Simulation summary

## NaCl-type SrSe, pressure: 1 GPa
optB88-vdW results
theoretical minimum vertical band gap: 3.064 eV
measured: SrSe (Fm-3m) at ambient pressure: smallest direct gap = 4.47 eV (single crystal, optical spectra)

## Pb2ZrTiO6 (Amm2, orthorhombic), uniaxial strain ∥ [010]: -2%
LDA results
remark: doubtful
hole effective mass (harmonic mean over directions): 0.561 m₀

## Ga2AlP2Sb (I-4m2, tetragonal)
PET-MAD-S 1.6 (machine-learned potential) results
softest optical mode frequency at q = 0 (negative if unstable): 73.95 cm⁻¹

## MnFeNi2 (Pmmm, orthorhombic), under biaxial strain of +2% in the (100) plane
MEAM (force field) results
total energy per atom referenced to zero strain: 8.361 meV per atom
mean in-plane normal stress in the tension-positive convention: 5.667 GPa